In experiments on PtBi (P63/mmc), the volume is 22.13 Å³/atom (diffraction). According to DFT-r2SCAN, NiAs-type PtBi has a volume of 23.0 Å³ per atom.

At the DFT-r2SCAN level, Ca(PF6)2 [R-3] shows a volume of 13.3 Å³ per atom.

According to DFT-r2SCAN, LuScCo2Ni2 [Imm2] has a volume of 14.0 Å³ per atom.

According to DFT-r2SCAN, LaCoSi [P4/nmm] has a volume of 20.2 Å³ per atom.